Calculated properties

DFT (PBEsol) predicts that rhombohedral Ba2BiTaO6 has a density of 8.134 g/cm³, a mean distance to the nearest neighbour of 2.164 Å, a lattice constant a of 6.072 Å, a lattice constant c of 14.59 Å and a mean distance from the Bi site to its 6 nearest neighbours of 2.337 Å.
PET-MAD-S 1.6 (machine-learned potential) gives Pb3Ge2Sn (P3m1) a shear modulus (Hill average) of 17.20 GPa, a Young's modulus (Hill average) of 45.41 GPa, an elastic constant C11 of 66.98 GPa, an elastic constant C12 of 31.28 GPa, an elastic constant C13 of 28.15 GPa and an elastic constant C33 of 69.76 GPa.
r²SCAN+rVV10 gives zinc-blende GaN (F-43m) a shear modulus (Hill average) of 98.06 GPa, a Young's modulus (Hill average) of 251.9 GPa, an elastic constant C11 of 275.5 GPa, an elastic constant C12 of 154.3 GPa and an elastic constant C44 of 135.4 GPa. Experiment gives it a C11 of 285 GPa (4.7 K, picosecond acoustics). Experiment gives GaN (F-43m) a Young's modulus of 293 GPa (film, Berkovich nanoindentation), a C12 of 149 GPa (film, 515 nm, 295 K, surface Brillouin scattering) and a C44 of 157.7 GPa (film, 515 nm, 295 K, surface Brillouin scattering). Experiment gives GaN (P63mc) a shear modulus of 123 GPa (isotropic average of measured elastic constants).
DFT (PBE) gives TlGaBi2 (P4/mmm) (at 1.5 GPa) (remark: doubtful) a density of states within about 0.2 eV of the Fermi level of 0.453 states/eV per atom.
MACE-MPA-0 (machine-learned potential) predicts that Ti4AlC2As (P-6m2) has a volume of 13.5 Å³/atom.
DFT (PBEsol) gives Ir2PtPdSi4 (Pm) (-3.6% biaxial strain in the (001) plane, other dimensions held) a density of states within about 0.2 eV of the Fermi level of 0.143 states/eV per atom, an energy relative to the unstrained cell of 65.22 meV/atom and a mean in-plane stress, positive in tension of -21.98 GPa.
DFT (PBEsol) predicts that Si5C3Ge2 (I-4m2) (+1.6% biaxial strain in the (001) plane) has a volume of 14.0 Å³/atom.
PET-MAD-S 1.6+D3(BJ) (machine-learned potential) predicts that In3Ga3AlAs7 (R3m) has a volume of 24.8 Å³/atom.
DFT (PBE) predicts that HgZnGaSb2 (P2/m) has a density of 7.193 g/cm³, a mean distance to the nearest neighbour of 2.893 Å, a lattice constant a of 4.532 Å, a lattice constant b of 4.235 Å, a lattice constant c of 7.266 Å and a β of the conventional cell of 106.5 °.
MACE-MPA-0+D3(BJ) (machine-learned potential) gives Hg3Zn5O8 (Pm) a bulk modulus of 110 GPa.
DFT (PBEsol) gives NiAs-type PtSn a lowest optical phonon at the zone centre (negative if imaginary) of 76.74 cm⁻¹.
CHGNet 0.3.0 (machine-learned potential) gives FeCuMn4O8 (F-43m) (remark: not the ground state) a lowest optical phonon at the zone centre (negative if imaginary) of -458.8 cm⁻¹.
vdW-DF-cx gives CsCl-type SiRu (Pm-3m) a volume of 12.5 Å³/atom.
PET-OMAD-S (machine-learned potential) gives Li2ZnSnS4 (I-42m) (-1.5% uniaxial strain along [100]) an energy relative to the unstrained cell of 0.436 meV/atom and a uniaxial stress, positive in tension of -0.444 GPa.
PET-OMAD-S (machine-learned potential) predicts that TaMoN (P3m1) (remark: without LO-TO splitting) has a highest zone-center phonon of 542 cm-1.
r²SCAN+rVV10 gives Hg2CrO4 (C2/c) (on the lattice of Hg2MoO4) a mean distance to the nearest neighbour of 1.863 Å and a mean distance from the Cr site to its 4 nearest neighbours of 1.672 Å.
DFT (PBE) predicts that CaTiO3 (Pm-3m) (on the lattice of SrTiO3) has a shear modulus (Hill average) of 93.06 GPa, a Young's modulus (Hill average) of 230.5 GPa, an elastic constant C11 of 275.4 GPa, an elastic constant C12 of 82.50 GPa and an elastic constant C44 of 90.87 GPa. Measurements on CaTiO3 (perovskite, Pnma) find a shear modulus of 104 GPa (isotropic aggregate value).
DFT (PBE) predicts that Fe2Pt2PdNi (Cm) (+3.6% uniaxial strain along [100], other dimensions held) has a density of states within about 0.2 eV of the Fermi level of 0.868 states/eV per atom, a spin polarisation near the Fermi level of -54.74 % and a largest spin moment on one atom of 3.018 μB.
PBE+D3(BJ) gives 3R-GaSe a formation energy of -0.56 eV/atom. Measurements on GaSe (phase not stated) find a formation enthalpy of -38 kcal/mol (298 K).
GW (G₀W₀@LDA) gives zinc-blende InP (F-43m) (+2% biaxial strain in the (001) plane) a computed smallest direct gap of 1.041 eV. When unstrained InP (sphalerite, F-43m) is measured, the band gap is 1.35 eV (at Γ).
HSE03 predicts that SrPbTi2O6 (P4/mmm) (-1% biaxial strain in the (001) plane) has a computed smallest direct gap of 3.087 eV.
DFT (PBEsol) gives CoCuGeSi (Pmc21) (+2.4% uniaxial strain along [010], other dimensions held) a mean distance to the nearest neighbour of 2.319 Å, a shortest distance from Ge to its first shell of neighbours of 2.346 Å and a longest distance from Ge to its first shell of neighbours of 2.738 Å.
r2SCAN meta-GGA gives AgCu3Ni2Sn2 (Amm2) (+1.5% biaxial strain in the (010) plane) a density of states within about 0.2 eV of the Fermi level of 0.438 states/eV per atom.
PW91 gives Ag (Fm-3m) a volume of 17.8 Å³/atom. In experiments on it, the volume is 16.87 Å³/atom (diffraction).